| Formula | Space group | Theory | Average volume per atom [Å³/atom] | expt. |
|---|---|---|---|---|
| Ti6SnBi | Amm2 | DFT (r2SCAN) | 18 | - |
| Mo5Sb4 | I4/m | DFT (r2SCAN) | 20 | - |
| BaPt2Sb2 | C2/m | r2SCAN+rVV10 | 25 | - |
| RbInICl | R3m | r2SCAN+rVV10 | 39 | - |
| MgHfN2 | I4_1/amd | DFT (r2SCAN) | 11 | - |
| Li4CaP2 | R-3m | DFT (r2SCAN) | 17 | - |
| TlPHSe3 | C2/m | r2SCAN+rVV10 | 24 | - |
| SnCO3 | Pnma | DFT (r2SCAN) | 14 | - |
| SrLa2Pt | R3m | DFT (r2SCAN) | 41 | - |
| bcc Pd | - | DFT (r2SCAN) | 15 | Pd (Fm-3m): volume = 14.71 Å³/atom (diffraction) |
| Cs2Rb(CO3)2 | C2/m | DFT (r2SCAN) | 19 | - |
| Zr4AuZnC2 | P-6m2 | DFT (r2SCAN) | 17 | - |
| HfTi4Zn5 | P4/mmm | DFT (r2SCAN) | 16 | - |
| CuZnW2O8 | P1 | DFT (r2SCAN) | 11 | - |
| CsCrP2O2Se5 | P1 | r2SCAN+rVV10 | 25 | - |
| CaMg3SiN4 | I4_1/a | DFT (r2SCAN) | 12 | volume = 12.18 Å³/atom (293 K, diffraction) |
| ScZrZn6 | Amm2 | DFT (r2SCAN) | 16 | - |
| LaPd2SbAs | P4/nmm | DFT (r2SCAN) | 21 | - |
| Cs3InPu2Br9 | C2/m | r2SCAN+rVV10 | 41 | - |
| Au5Zn | C2/m | DFT (r2SCAN) | 17 | - |
| Hf3Ni2Pt2As4 | Pm | DFT (r2SCAN) | 17 | - |
| FeTa2Se4 | C2/m | DFT (r2SCAN) | 20 | - |
| Sc2MnPd5 | Pbam | DFT (r2SCAN) | 16 | - |
| K4La6OsI14 | P4/mnc | r2SCAN+rVV10 | 43 | - |